Simulation summary

monoamminelithium chloride in No. 36 / r2SCAN+rVV10 / layer exfoliation energy 15.6 meV/Å^2
MgBr2 in P-3m1 / r2SCAN+rVV10 / net spin moment 0.00 μ_B/atom
hexasodium disilicate in No. 1 / r²SCAN / ρ 2.48 g/cm3 / energy above the convex hull of competing phases 28 meV/atom / energy of cohesion 4.74 eV atom⁻¹
HgAl₂S₄ in No. 82 / PBE / volume per atom 23.4 Å³ per atom; vs measured: volume 22.07 Å³/atom (diffraction)
CuHgSBr in Pmma / HSE06+D3 / calculated band gap 2.04 eV
Sr₂NiNbO₆ in No. 140 / r²SCAN / calculated band gap 0.86 eV
Sc₃VH₁₁ in No. 123 / r²SCAN / maximum local magnetic moment 1.48 μB / μ_0M_s 0.00 T / absolute spin polarisation at the Fermi level 0.0 % / energetic preference for ferromagnetism over the lowest-lying alternative ordering -169 meV per magnetic atom
lithium hexachlorozirconate in No. 12, ISPIN = 1 / r²SCAN / enthalpy of formation -2.06 eV atom⁻¹
ThGeTe in No. 129 / PBE / volume per atom 27.5 Å³ per atom
Rb₂ScCrF₆ in No. 225 / r2SCAN+U (remark: the magnetic order is undecided) / maximum local magnetic moment 4.02 μB / μ_0M_s 0.35 T / energetic preference for ferromagnetism over the lowest-lying alternative ordering 0.0 meV per magnetic atom
NaCuHfS3 in Cmcm / HSEsol / calculated smallest valence-to-conduction band separation at the same k-point 1.55 eV / ρ 5.29 g/cm3 / energy above the convex hull of competing phases 6 meV/atom; vs measured: NaCuHfS3 (Pnma): band gap 1.5 eV (powder, diffuse reflectance)
LiZrSe₂Cl in No. 164 / r2SCAN+rVV10 / enthalpy of formation -1.75 eV atom⁻¹
tristrontium diphosphide in No. 164 / PBE / volume per atom 31.9 Å³ per atom
TlHg2SbTe4 in R-3m / r2SCAN+rVV10 / ρ 7.51 g/cm3 / energy above the convex hull of competing phases 28 meV/atom / energy of cohesion 2.26 eV atom⁻¹
CaGd2TlN in P4/mmm / r²SCAN / ρ 8.24 g/cm3 / energy above the convex hull of competing phases 0 meV/atom / energy of cohesion 4.40 eV atom⁻¹ / Fermi-level density of states 0.09 per eV per atom
Sr₂Mn₄GeP₃ in No. 123 / r²SCAN / volume per atom 19.8 Å³ per atom
manganic fluoride in No. 166 / r2SCAN+U / ρ 2.72 g/cm3 / energy above the convex hull of competing phases 168 meV/atom; vs measured: MnF3 (triclinic, distorted rhombohedral, P-1): density 3.66 g/cm³ (powder, X-ray diffraction)
B32 LiGa / r²SCAN / volume per atom 14.7 Å³ per atom; vs measured: volume 14.67 Å³/atom (diffraction)
ZrBrCl in No. 62 / HSE06 / calculated band gap 1.07 eV
Cs2AgBiF6 in Fm-3m / DD-RSH-CAM with spin-orbit coupling / calculated Eg^dir − Eg (DD-RSH-CAM) 0.55 eV
Rb3Au2Br in I4/mmm / r2SCAN+rVV10 / volume per atom 40.1 Å³ per atom
Mn₂CoNi₂ in No. 139 / r²SCAN / volume per atom 11.8 Å³ per atom
FeB2 in Pnma / r²SCAN / ρ 6.06 g/cm3 / energy above the convex hull of competing phases 40 meV/atom / energy of cohesion 5.82 eV atom⁻¹
K₂OsO₂(OH)₄ in No. 107 / HSE06 / calculated band gap 2.10 eV
CsTaS₃ in No. 33 / r2SCAN+rVV10 / shear elastic modulus 12 GPa / elastic modulus (E) 30 GPa
Ba2Mn4SbP3 in P4mm / r2SCAN+rVV10 / enthalpy of formation -0.96 eV atom⁻¹
Tl₃SrInTe₃ in No. 42 / r2SCAN+rVV10 / shear elastic modulus 14 GPa / elastic modulus (E) 36 GPa
Ba₃Si₂As₄ in No. 15 / r2SCAN+rVV10 / bulk elastic modulus 43 GPa
rutile NbO2 in P42/mnm, compare: structure / PBEsol / V0 (PBEsol) 11.65 Å³ per atom / E_form at the PBEsol level -2.589 eV atom⁻¹; vs measured: formation enthalpy -797 kJ/mol (rutile type); NbO2 (I41/a): volume 11.68 Å³/atom (diffraction)
BiCl3 in Cmc21 / HSE06 / calculated band gap 3.90 eV
LaVOS₂ in No. 62 / r²SCAN / enthalpy of formation -2.37 eV atom⁻¹
Al4GeO8 in C2/m / HSE06 / calculated band gap 5.99 eV